| formula | symmetry | functional | result | observed |
|---|---|---|---|---|
| Ni9V2Hf | P4/mmm | DFT (r2SCAN) | largest sphere-integrated spin magnetic moment 1.15 μ_B | - |
| FeIr2 | I4/mmm | DFT (r2SCAN) | largest sphere-integrated spin magnetic moment 3.00 μ_B | - |
| V2O3 | P-1 | r2SCAN+U | largest sphere-integrated spin magnetic moment 1.52 μ_B | V2O3 (monoclinic, C2/c): ordered moment = 1.2 μB (for V, low-temperature insulating phase) |
| InCoLa | Pnma | DFT (r2SCAN) | largest sphere-integrated spin magnetic moment 1.61 μ_B; energy change from the most favourable altermagnetic order to the most favourable competing order -44 meV per magnetic atom | - |
| FeCoS3 | Cmc2_1 | DFT (r2SCAN) | largest sphere-integrated spin magnetic moment 0.95 μ_B; energy change from the most favourable altermagnetic order to the most favourable competing order -31 meV per magnetic atom | - |
| monoclinic WNiO4 | - | r2SCAN+U | largest sphere-integrated spin magnetic moment 1.70 μ_B | ordered moment = 2.25 μB (for Ni, by neutron diffraction, on a single crystal) |
| C9H3FMn2O6 | C2/c | r2SCAN+rVV10 | largest sphere-integrated spin magnetic moment 4.09 μ_B; average spin splitting in the highest 1 eV of occupied states 0.018 eV; average spin splitting in the lowest 1 eV of unoccupied states 0.014 eV; energy change from the most favourable altermagnetic order to the most favourable competing order 0.0 meV per magnetic atom | - |
| CoCaF5 | P2_1/c | r2SCAN+U | largest sphere-integrated spin magnetic moment 3.11 μ_B; energy change from the most favourable altermagnetic order to the most favourable competing order -0.5 meV per magnetic atom | - |
| OsTlOCl4 | C2/m | r2SCAN+rVV10 | largest sphere-integrated spin magnetic moment 0.81 μ_B | - |
| MnZnF4 | P2_1/c | r2SCAN+U | largest sphere-integrated spin magnetic moment 4.24 μ_B; energy change from the most favourable altermagnetic order to the most favourable competing order -0.5 meV per magnetic atom | - |
| RuCaF6 | C2/m | r2SCAN+rVV10 | largest sphere-integrated spin magnetic moment 1.15 μ_B | - |
| V3SrO7 | Pnma | r2SCAN+U | largest sphere-integrated spin magnetic moment 0.71 μ_B; average spin splitting in the highest 1 eV of occupied states 0.000 eV; average spin splitting in the lowest 1 eV of unoccupied states 0.002 eV; energy change from the most favourable altermagnetic order to the most favourable competing order 0.0 meV per magnetic atom | - |
| FeNaK3Cl6 | C2/c | r2SCAN+U+rVV10 | largest sphere-integrated spin magnetic moment 3.62 μ_B; average spin splitting in the highest 1 eV of occupied states 0.016 eV; average spin splitting in the lowest 1 eV of unoccupied states 0.003 eV; energy change from the most favourable altermagnetic order to the most favourable competing order -0.2 meV per magnetic atom | - |
| V4SiAs2 | I4/mcm | DFT (r2SCAN) | largest sphere-integrated spin magnetic moment 1.10 μ_B; average spin splitting in the highest 1 eV of occupied states 0.017 eV; average spin splitting in the lowest 1 eV of unoccupied states 0.027 eV; maximum spin polarisation of the current 0.0 %; energy change from the most favourable altermagnetic order to the most favourable competing order 29 meV per magnetic atom | - |
| Bi4Cu3V2O14 | P-1 | DFT (r2SCAN) | largest sphere-integrated spin magnetic moment 0.64 μ_B | - |
| ULuBa2O6 | Fm-3m | r2SCAN+U | largest sphere-integrated spin magnetic moment 0.89 μ_B | - |
| AgCoZr4 | P4/mmm | DFT (r2SCAN) | largest sphere-integrated spin magnetic moment 1.54 μ_B | - |
| TcBa2O4 | I4/mmm | DFT (r2SCAN) | largest sphere-integrated spin magnetic moment 1.54 μ_B | - |
| YCo2RuC | P4/mmm | DFT (r2SCAN) | largest sphere-integrated spin magnetic moment 1.17 μ_B; energy change from the most favourable altermagnetic order to the most favourable competing order -162 meV per magnetic atom | - |
| K3LaU2Se6 | C2/m | r2SCAN+rVV10 | largest sphere-integrated spin magnetic moment 2.66 μ_B | - |
| UPb2AgS5 | Cmc2_1 | r2SCAN+rVV10 | largest sphere-integrated spin magnetic moment 1.21 μ_B; energy change from the most favourable altermagnetic order to the most favourable competing order -6.2 meV per magnetic atom | - |
| YCo2Ge2 | I4/mmm | DFT (r2SCAN) | largest sphere-integrated spin magnetic moment 0.92 μ_B | - |
| MnMoZr | Imma | DFT (r2SCAN) | largest sphere-integrated spin magnetic moment 2.75 μ_B; energy change from the most favourable altermagnetic order to the most favourable competing order -188 meV per magnetic atom | - |
| CrPd5Cu4 | P4/mmm | DFT (r2SCAN) | largest sphere-integrated spin magnetic moment 3.32 μ_B | - |